DFT results

| Formula | Space group | expt. | Functional | Remark | Volume per atom [Å³/atom] |
|---|---|---|---|---|---|
| Cs2Ba3(P2O7)2 | P212121, No. 19 | volume = 17.60 Å³/atom (296 K, diffraction) | rev-vdW-DF2 | - | 17.6 |
| blue vitriol (CuSO4·5H2O) | - | volume = 8.72 Å³/atom (diffraction) | revTPSS | - | 9.0 |
| mercuric chloride | Pnma, No. 62 | volume = 27.37 Å³/atom (diffraction) | BEEF-vdW | it relaxed far from the starting structure | 34.9 |
| K2AgVS4 | Fddd, No. 70 | volume = 26.18 Å³/atom (diffraction) | MS2 | - | 26.3 |
| calcium tantalum oxynitride | Pmc21, No. 26 | - | r2SCAN+D4 | - | 12.2 |
| GdAl2 | Fd-3m | - | BEEF-vdW | - | 20.7 |
| Li3NiCoMnO6 | C2, No. 5 | - | PBE+U | - | 8.7 |
| InTe | Fm-3m | volume = 29.22 Å³/atom (diffraction) | RPBE | - | 32.4 |
| blue gold (AuIn2) | - | volume = 22.91 Å³/atom (diffraction) | r2SCAN, at 300 K with vibrations | - | 24.1 |
| EuGa2Se4 | Fddd | volume = 26.18 Å³/atom (diffraction) | r2SCAN+D3 | - | 25.9 |
| KInS2 | C2/c | volume = 27.91 Å³/atom (diffraction) | HSE06+D3 | - | 26.7 |
| barium zinc oxysulfide | Cmcm, No. 63 | volume = 19.47 Å³/atom (240 K, diffraction) | HSE06 hybrid DFT | - | 19.6 |
| rock-salt yttrium antimonide | - | volume = 29.28 Å³/atom (diffraction) | SCAN | - | 29.8 |
| C15 ScIr2 | - | volume = 16.53 Å³/atom (diffraction) | HSE06+D3 | - | 15.9 |
| hcp holmium | P63/mmc, No. 194 | volume = 31.12 Å³/atom (diffraction) | BLYP | - | 32.3 |
| rock-salt tantalum nitride | - | TaN (P6/mmm): volume = 11.28 Å³/atom (diffraction) | PBE+D3 | - | 10.5 |